Computed values

Q: What does PBE give for cubic cadmium pyroantimonate (Fd-3m)?
A: The computed minimum direct band gap is 0.764 eV.

Measurements on unstrained ZrO2 (monoclinic, P21/c) find a smallest direct gap of 5.3 eV (electron energy loss spectroscopy).
Task: estimate the PBE0@PBE result for monoclinic zirconia (+0.8% biaxial strain in the (010) plane).
Answer: computed minimum direct band gap 6.399 eV

Q: What does PBEsol give for rhombohedral AlGaHgO4 (R3m) (+1.5% shear strain between [11-20] and [0001]) (remark: doubtful: the cells may differ in a second way, such as a distortion that only some of them made, so their differences needn't come from the stated change)?
A: The computed minimum direct band gap is 0.871 eV.

Q: What does PBEsol+D3(BJ) give for trigonal SnGeSi2O8 (P3) (at 4 GPa)?
A: The computed minimum direct band gap is 3.259 eV.

Measurements on PbSnO3 (Fd-3m) find a band gap of 2.8 eV (powder, UV-vis diffuse reflectance).
Q: What does GW (G0W0 from PBE) give for cubic perovskite lead metastannate (Pm-3m)?
A: The computed minimum direct band gap is 3.417 eV.

Q: What does rev-vdW-DF2 give for an ultrathin sheet of HfSSe?
A: The computed minimum direct band gap is 1.653 eV.

Q: What does PBE0 give for monoclinic NaRbH2O2 (Pm) (+3% biaxial strain in the (001) plane)?
A: The computed minimum direct band gap is 4.815 eV.

Q: What does PBEsol give for orthorhombic MgSiAs2O8 (Amm2) (+2% uniaxial strain along [010], other dimensions held)?
A: The computed minimum direct band gap is 2.002 eV.

Task: estimate the r²SCAN+rVV10 result for SnSSe (P3m1).
Answer: computed minimum direct band gap 1.039 eV

Task: estimate the HSE06@PBE result for trigonal rubidium hexafluorozirconate (P-3m1).
Answer: computed minimum direct band gap 9.460 eV

Experimentally, unstrained ZnO (zinc blende, F-43m) has a band gap of 3.27 eV.
Q: What does GW (G0W0 from LDA) give for zinc-blende ZnO (+1.5% uniaxial strain along [111])?
A: The computed minimum direct band gap is 2.122 eV.

Q: What does PBEsol give for an ultrathin sheet of GaIn3Se3S (+2.4% biaxial strain in its plane)?
A: The computed minimum direct band gap is 1.153 eV.